Calculated properties

SnSi4O9 (C2) by BLYP (remark: doubtful: it includes the strain energy of another functional's geometry) → formation enthalpy -2.5 eV atom⁻¹
Au4CoGa (Cmmm) by HSE12 → total magnetic moment per atom 0.3 μB per atom
CaIrGaSn (Cmc21), at 1 GPa by HSE → mean density of states in a window of roughly ±0.2 eV centred on EF 0.367 states/eV per atom
Y2ZrP3 (P-3m1) by MACE-MPA-0 (machine-learned potential) → compression modulus 103 GPa
Zn3Sb2 (P-3m1) by MACE-MPA-0 (machine-learned potential) → Voigt–Reuss–Hill shear modulus 15.45 GPa, Young's modulus (Voigt–Reuss–Hill average) 41.72 GPa, C11 64.49 GPa, C12 38.45 GPa, C13 31.69 GPa, C33 86.04 GPa
Zn5In2S8 (I-4m2), +0.8% uniaxial strain along [110] by HSE → CBM effective mass 0.20 m_e
Hf2NiSi2 (C2/m) by GGA-PBEsol → mean atomic volume 15 Å³ per atom
WMo6 (C2/m), ε_biax = +1.6% in the (001) plane by GGA-PBEsol → mean density of states in a window of roughly ±0.2 eV centred on EF 0.633 states/eV per atom, strain energy 10.19 meV atom⁻¹, mean in-plane stress σ∥ (positive = tensile) 6.850 GPa
SrPtI6 (R-3m) by TASK → directionally averaged hole effective mass (harmonic mean) 1.638 m_e
Al3Se4 (R-3m) by r2SCAN-L (remark: doubtful: it includes the strain energy of another functional's geometry) → formation enthalpy -0.8 eV atom⁻¹
Ga3AlPAs3 (P3m1), ε_biax = +1% in the (10-10) plane by r²SCAN → calculated bandgap 1.2 eV
BaVI4 (P2/m), parallel spins by WC → largest on-site spin moment 2.598 μ_B
silicon ditelluride (I4/mcm), at 3 GPa by HSE → mean atomic volume 24 Å³ per atom
tetragonal yttrium disilicide by r²SCAN → mean atomic volume 19 Å³ per atom; vs measured: YSi2 (P6/mmm): volume = 17.71 Å³/atom (diffraction)
L12 PdCu3 (Pm-3m), +0.75% uniaxial strain along [110] by OFR2 → calculated bandgap 0.0 eV; vs measured: unstrained PdCu3 (Fm-3m): band gap = 0 eV (a metal, no gap)
rutile tungsten dioxide, at 4.5 GPa by HSE → calculated bandgap 0.0 eV